Calculated properties

alpha-Ga2O3 in R-3c, +1.5% uniaxial strain along [1-100] by DFT (PBEsol) (remark: without LO-TO splitting) => top zone-centre optical mode 668 cm^-1 [experimental value: Ga2O3 (corundum, R-3c): highest zone-centre phonon 686.7 cm⁻¹ (film, Raman scattering)]
SrLaZn2Si2 in C2/m by SOGGA => theoretical band gap 0.00 eV
Y$_2$O in P6$_3$mc by optB86b-vdW (remark: doubtful: it includes the strain energy of another functional's geometry) => enthalpy of formation -1.99 eV/atom
In2GaB6 in R-3m by r2SCAN+rVV10 => density of states N(E) averaged over approximately E$_F$ ± 0.2 eV 0.230 states/eV per atom
InGa$_3$PSb$_3$ in P3m1 by DFT (PBEsol) => mean atomic volume 27.8 Å³/atom
Sb$_2$AlAs$_3$ in P$\bar{3}$m1 by DFT (PBEsol) => mean atomic volume 22.0 Å³/atom
ZrTa$_3$Al$_2$ in Fmm2 by DFT (PBEsol) => enthalpy of formation -0.17 eV/atom
CaO₆PbSrZr in R3 by r2SCAN meta-GGA => average high-frequency dielectric constant 4.544, isotropically averaged refractive index n(λ → ∞) 2.132, signed birefringence (n$_ε$ − n$_ω$) -0.042
Cd$_5$Cu in P$\bar{3}$m1 by DFT (PBEsol) => isotropically averaged Drude plasma energy 8.476 eV, in-plane Drude plasma frequency 8.834 eV, Drude ħω_p (c-axis component) 7.712 eV, bulk resistivity × MFP, directional mean 9.156 10⁻¹⁶ Ω m², ab-plane ρ × λ 8.381 10⁻¹⁶ Ω m², ρ$_{0λ}$ along c 11.23 10⁻¹⁶ Ω m²
HgPb3Se4 in P-43m by r2SCAN meta-GGA => mean atomic volume 37.3 Å³/atom
MgBeGe$_2$As$_4$ in I$\bar{4}$, fixed MgBeGe$_2$P$_4$ cell by r2SCAN meta-GGA => lowest optical phonon frequency at Γ (imaginary shown as negative) 66.62 cm^-1
MgGaAlSeSTe$_2$ in P1, biaxially strained by +1.5% in the (010) plane by DFT (PBEsol) => mean atomic volume 27.9 Å³/atom
Sn$_2$Hg$_4$Se$_5$Te in P3m1 by r2SCAN meta-GGA => density of states N(E) averaged over approximately E$_F$ ± 0.4 eV 0.166 states/eV per atom
ZnSi in R$\bar{3}$m by HSE06 hybrid DFT (remark: doubtful: it relaxed to a cell whose proportions differ from the given one's by over 8%; without LO-TO splitting) => top zone-centre optical mode 251 cm^-1
Cd$_2$Al$_2$Se$_3$Te$_2$ in P$\bar{3}$m1 by SCAN => average electron effective mass 0.33 m_e
SrAgBi in P6$_3$mc by DFT (PBEsol) => lowest optical phonon frequency at Γ (imaginary shown as negative) 49.35 cm^-1
Rb$_2$MgZnSTe$_2$ in Cm by DFT-LDA => hole eff. mass (directional harmonic avg.) 0.479 m_e
HgSO4 in Pmn21 by r2SCANh => theoretical band gap 2.85 eV [experimental value: band gap 4.13 eV (298 K, UV-Vis-NIR transmittance)]
SnH in R$\bar{3}$m by AK13 => theoretical band gap 0.37 eV
Co$_3$Si in P6$_3$/mmc, biaxially strained by +3% in the (10$\bar{1}$0) plane by TM => density of states N(E) averaged over approximately E$_F$ ± 0.2 eV 1.052 states/eV per atom, total energy per atom referenced to zero strain 28.97 meV atom⁻¹, ⟨σ$_∥$⟩ (tension positive) 14.46 GPa
Li$_2$SrPbSb$_2$ in P$\bar{3}$m1 by PBEsol+D3(BJ) => mean atomic volume 24.3 Å³/atom
Ba4Tl3InP4 in Cm by DFT (PBEsol) => enthalpy of formation -0.69 eV/atom
Zr$_3$Pt$_4$As$_4$ in I$\bar{4}$2m by DFT (PBEsol) => θ$_D$ from elastic constants 252.5 K
Zr$_4$CuZn in P4/mmm, fixed Ti$_4$CuZn cell by HSE06 hybrid DFT => density of states N(E) averaged over approximately E$_F$ ± 0.2 eV 0.651 states/eV per atom
TiMoN$_2$ in I4$_1$/amd by DFT-LDA => density of states N(E) averaged over approximately E$_F$ ± 0.2 eV 0.609 states/eV per atom
Mg$_2$ZrRh$_4$Ge in P4/mmm by SevenNet-0 (machine-learned potential) => mean atomic volume 15.5 Å³/atom
Mg$_2$Cu$_3$Si in R$\bar{3}$m by DFT (PBEsol) => density of states N(E) averaged over approximately E$_F$ ± 0.2 eV 0.242 states/eV per atom
AuTlBr$_4$ in C2/m, (010)-plane biaxial strain: -2.25%, cell clamped out of plane by HSE06 hybrid DFT => theoretical band gap 1.25 eV
Ca2PtH4 in I4/mmm by r2SCAN meta-GGA (remark: doubtful) => average high-frequency dielectric constant 15.65, isotropically averaged refractive index n(λ → ∞) 3.957
FeIr4 in I4/m by PET-OMat-S (machine-learned potential) (remark: not the ground state) => elastic constant C$_{44}$ 244.6 GPa, Poisson's ratio (Voigt–Reuss–Hill average) 0.172, v$_L$ (polycrystal) 4.968 km s⁻¹, polycrystalline shear wave velocity 3.127 km s⁻¹, θ$_D$ from elastic constants 427.2 K
B2 NiAl in Pm$\bar{3}$m, under +3% shear between [110] and [001] by r2SCAN meta-GGA => lowest optical phonon frequency at Γ (imaginary shown as negative) 289.3 cm^-1
Ta$_2$MoWS$_8$ in P1 by mBEEF (remark: doubtful: it includes the strain energy of another functional's geometry) => enthalpy of formation -0.90 eV/atom